Simulation summary

stannite Cu2SiTe4Zn, ε_biax = -1.5% in the (110) plane | GW (G₀W₀@r2SCAN) | calculated band gap: 0.80 eV; vs experiment: unstrained Cu2SiTe4Zn (stannite, I-42m): band gap = 1.47 eV (300 K, direct)
Au6InSn in Pmmm | rMS-RPBEl (remark: doubtful: it includes the strain energy of another functional's geometry) | energy relative to the I4/mmm order: 2.007 meV/atom
S2SeTe3Zn6 in P1, external pressure of 1 GPa | MACE-MPA-0+D3(BJ) (machine-learned potential) | volume: 23.7 Å³ per atom
CaO4Pb3 in Cmmm | GGA-PBEsol | shear modulus (Hill average): 46.07 GPa | Young's modulus (Hill average): 120.2 GPa | Poisson's ratio (Hill average): 0.305 | longitudinal speed of sound in a polycrystal: 4.236 km/s | transverse speed of sound in a polycrystal: 2.244 km/s | elastic Debye temperature: 293.5 K
wurtzite cadmium sulfide | HSE | volume: 25.6 Å³ per atom; vs experiment: volume = 25.12 Å³/atom (diffraction)
C20H14S2 in P21/c, at 1 GPa | TASK | calculated smallest direct gap: 1.452 eV
Sc2AuIn3 in P3m1 | r²SCAN | volume: 22.3 Å³ per atom
In6PBi2Sb3 in Cm | r²SCAN | volume: 34.6 Å³ per atom
Pb2Hg2ZnTe5 in I-4m2, on the lattice of Cd2Hg2ZnTe5 | r²SCAN (remark: doubtful) | hole mass (harmonic mean over directions): 1.335 m_e
tin disulfide in P-6m2, constrained to the MoS2 lattice | rev-vdW-DF2 | reflectance at 589 nm: 16.23 % | refractive index at 589 nm: 1.933 | extinction coefficient at 589 nm: 0.792 | refractive index at 193 nm: 1.797 | extinction coefficient at 193 nm: 2.294; vs experiment: unstrained SnS2 (P-3m1): refractive index = 2.16 (along c)
Bi2Te3 in R-3c | r²SCAN | calculated band gap: 0.60 eV; vs experiment: Bi2Te3 (Sb2Te3 type): band gap = 0.13 eV (single crystal, 290 K, indirect, nearly intrinsic crystal, optical transmission)
MnO8Rh2W in Cmmm | DFT-LDA | magnetic moment: 0.20 μB per atom